Calculated properties

A neutral Te vacancy (site 4 of 6) in CdHg5Te6 (space group P3m1) (36-atom cell) was studied in B1WC, where its calculated widest gap near the Fermi level equals 0.246 eV and its calculated gap between filled and empty levels equals 0.246 eV.
Within HSE, a S-on-Te substitution in Na3TeF (space group Pm-3m) (1 of 8 replaced) is found to have a calculated widest gap near the Fermi level of 3.159 eV and a calculated gap between filled and empty levels of 3.159 eV.
In the lab, undoped InGaZnO4 (R-3m) shows a band gap of 3.5 eV (single crystal). A Mn-on-Zn substitution in InGaZnO4 (space group R3m) (1 of 4 replaced) was studied in GGA-PBEsol (remark: doubtful), where its calculated widest gap near the Fermi level equals 0.825 eV.
The neutral Po self-interstitial in zinc-blende BePo (32 atoms per supercell) was studied in LAK, where its calculated widest gap near the Fermi level equals 0.361 eV and its calculated gap between filled and empty levels equals 0.000 eV.
The neutral In self-interstitial in InGa5Al2N8 (space group C222) (32 atoms per supercell) was studied in HSE, where its calculated widest gap near the Fermi level equals 1.499 eV and its calculated gap between filled and empty levels equals 0.000 eV.
MgPb3Sn2Te6 (space group P-1) was studied in r²SCAN, where its calculated widest gap near the Fermi level equals 0.773 eV and its calculated gap between filled and empty levels equals 0.773 eV.
An As-on-S substitution (site 6 of 7) in a sheet of Hf5S7Se3 (1 of 14 replaced) was studied in HSE, where its calculated widest gap near the Fermi level equals 1.229 eV and its calculated gap between filled and empty levels equals 0.000 eV.
Rb5H3Cl2 (space group C2/m) was studied in rev-vdW-DF2, where its calculated widest gap near the Fermi level equals 2.918 eV and its calculated gap between filled and empty levels equals 2.918 eV.
MgHg2ZnS4 (space group R3m) was studied in HSE, where its calculated widest gap near the Fermi level equals 1.564 eV and its calculated gap between filled and empty levels equals 1.564 eV.
Within MVS, a neutral H-site vacancy (6-fold site) in Cs3CdH5 (space group I4/mcm) (36 atoms per supercell) is found to have a calculated widest gap near the Fermi level of 2.457 eV and a calculated gap between filled and empty levels of 0.833 eV.
Pb4CdSe2Te3 (space group Cm) was studied in HSE, where its calculated widest gap near the Fermi level equals 1.012 eV and its calculated gap between filled and empty levels equals 1.012 eV.
A neutral Cl vacancy in a sheet of CaPb2O2Cl2 (35-atom cell) was studied in r2SCAN+rVV10, where its calculated widest gap near the Fermi level equals 2.328 eV and its calculated gap between filled and empty levels equals 0.778 eV.
A neutral Zr-on-I antisite (site 2 of 2) in ZrRuI6 (space group P31m) (24-atom cell) was studied in r2SCAN50, where its calculated widest gap near the Fermi level equals 3.864 eV, its calculated gap between filled and empty levels equals 3.864 eV, its net spin moment of the cell equals 1 μB and its largest spin moment on one atom equals 0.933 μB.
Measurements on undoped InP (zincblende, F-43m) find a band gap of 1.42 eV (0 K). Within HSE, an Er-on-In substitution in zinc-blende InP (space group F-43m) (1 of 16 replaced) (remark: doubtful) is found to have a calculated widest gap near the Fermi level of 1.557 eV.
Within PBEsol+D3(BJ), Bi2O2Se (space group I4/mmm) is found to have a calculated widest gap near the Fermi level of 0.399 eV and a calculated gap between filled and empty levels of 0.399 eV.
In experiments on AgAlS2 (I-42d), the band gap is 3.13 eV (single crystal, room-temperature gap). Within r²SCAN, AgAlS2 (space group P3m1) is found to have a calculated widest gap near the Fermi level of 2.317 eV and a calculated gap between filled and empty levels of 2.317 eV.